Q: What does HSE06 give for TaSr2N3 in C2/c, No. 15?
A: The theoretical E_g is 3.52 eV.

Q: What does HSE06 give for MgAg2SiSe4 in Pc, No. 7?
A: The theoretical E_g is 2.36 eV.

Task: estimate the HSEsol result for ordered Ga0.5Al0.5Sb in I-42d, No. 122.
Answer: theoretical E_g 1.41 eV

Task: estimate the DD-r2SCANH with spin-orbit coupling result for α-Zn2V2O7 in C2/c.
Answer: theoretical E_g 4.91 eV

Task: estimate the HSE06 result for cubic BAs in F-43m.
Answer: theoretical E_g 1.83 eV
When it is measured, the band gap is 1.82 eV (cubic (zinc blende), single crystal, 300 K, UV-visible absorption).

Q: What does HSE06 give for CsP3O8 in P-1?
A: The theoretical E_g is 6.74 eV.

Task: estimate the r2SCAN result for SnW3 in Pm-3n, No. 223.
Answer: theoretical E_g 0.00 eV

Task: estimate the r2SCAN result for Ga3Cu2Mg in Immm, No. 71.
Answer: theoretical E_g 0.00 eV